When substitutional silicon on the arsenic site (site 1 of 2) in monoclinic ordered AlAs₀.₄Sb₀.₆ (Cm) (1 out of 6) is calculated with DFT-HSE06, the calculated largest energy gap near the Fermi level is 1.536 eV and the calculated HOMO-LUMO gap is 0.000 eV.
When tetragonal La₄Cu₄O₄SSe₃ (P4mm) is calculated with HSEsol+SOC, the calculated largest energy gap near the Fermi level is 2.639 eV and the calculated HOMO-LUMO gap is 2.639 eV.
When Na2In2SiS6 (Cc) is measured, the band gap is 3.27 eV (monoclinic). We ran DFT-PBEsol on monoclinic Na₂In₂SiS₆ (Cc) and found that its calculated largest energy gap near the Fermi level is 2.323 eV and its calculated HOMO-LUMO gap is 2.323 eV.
When substitutional bismuth on the molybdenum site (site 1 of 2) in orthorhombic ordered W₀.₅Mo₀.₅S₁.₅Se₀.₅ (Imm2) (1 out of 4) is calculated with PBE0, the calculated largest energy gap near the Fermi level is 0.204 eV and the calculated HOMO-LUMO gap is 0.000 eV.
We ran DFT-HSE06 on a neutral arsenic vacancy (next to 4 Ga) in trigonal ordered In₀.₂₅Ga₀.₇₅P₀.₅As₀.₅ (P3m1) (supercell of 32 atoms) and found that its calculated largest energy gap near the Fermi level is 0.417 eV and its calculated HOMO-LUMO gap is 0.000 eV.
We ran HISS on substitutional nitrogen on the oxygen site (site 4 of 8) in monoclinic ordered Hf₀.₇₅Ti₀.₂₅O₂ (Pm) (1 out of 32) (remark: doubtful: the cell isn't fully relaxed) and found that its calculated largest energy gap near the Fermi level is 3.390 eV, its calculated HOMO-LUMO gap is 3.390 eV, its total magnetic moment per cell is 1 Bohr magnetons and its largest local magnetic moment (spin contribution) is 0.744 Bohr magnetons.
When substitutional molybdenum on the tungsten site in orthorhombic Bi₂WO₆ (Aea2) (1 out of 4) is calculated with DFT-HSE06, the calculated largest energy gap near the Fermi level is 3.492 eV and the calculated HOMO-LUMO gap is 3.492 eV.
When substitutional hafnium on the lanthanum site in monoclinic LaTaO₄ (P2₁/c) (1 out of 4) is calculated with DFT-HSE06, the calculated largest energy gap near the Fermi level is 4.813 eV and the calculated HOMO-LUMO gap is 0.000 eV.
We ran HISS on eldfellite (NaFeS₂O₈) (remark: not the ground state) and found that its calculated largest energy gap near the Fermi level is 4.365 eV, its calculated HOMO-LUMO gap is 4.365 eV and its largest local magnetic moment (spin contribution) is 4.286 Bohr magnetons.
When triclinic Pb₆SnPTe₆ (P1) (two dopants in close proximity) is calculated with DFT-HSE06, the calculated largest energy gap near the Fermi level is 0.730 eV and the calculated HOMO-LUMO gap is 0.730 eV.
When substitutional nickel on the zinc site in monoclinic ZnWO₄ (P2/c) (1 out of 4) is calculated with DFT-HSE06, the calculated largest energy gap near the Fermi level is 4.374 eV, the calculated HOMO-LUMO gap is 4.374 eV, the total magnetic moment per cell is 2 Bohr magnetons and the largest local magnetic moment (spin contribution) is 1.762 Bohr magnetons.
When rhombohedral ordered Rb₂S₀.₅Se₀.₅ (R3̄m) is calculated with TPSS, the calculated largest energy gap near the Fermi level is 2.323 eV and the calculated HOMO-LUMO gap is 2.323 eV.
As measured, undoped Mg2SiO4 (Pnma) has an optical gap of 8.4 eV (optical absorption and reflectivity). We ran DFT (LDA) on substitutional zirconium on the magnesium site (4-fold site) in orthorhombic Mg₂SiO₄ (Cmc2₁) (1 out of 12) (remark: doubtful: the moment doesn't fit the electron count, so bands are partly filled on this k-mesh) and found that its calculated largest energy gap near the Fermi level is 4.451 eV and its calculated HOMO-LUMO gap is 0.000 eV.
We ran DFT-PBEsol on substitutional selenium on the oxygen site (3-fold site) in monoclinic Ba₃WO₆ (C2/m) (1 out of 24) and found that its calculated largest energy gap near the Fermi level is 2.350 eV and its calculated HOMO-LUMO gap is 2.350 eV.
Experimentally, Sn2TiO4 (P42/mbc) has an optical gap of 1.5 eV (roughly, the onset of the photovoltage, at an unstated temperature, by surface photovoltage spectroscopy, on a powder). When tetragonal Sn₂TiO₄ (P4₂/mbc) is calculated with DSH, the calculated largest energy gap near the Fermi level is 2.369 eV and the calculated HOMO-LUMO gap is 2.369 eV.
When orthorhombic GeO (Pca2₁) is calculated with LC-ωPBE, the calculated largest energy gap near the Fermi level is 7.405 eV and the calculated HOMO-LUMO gap is 7.405 eV.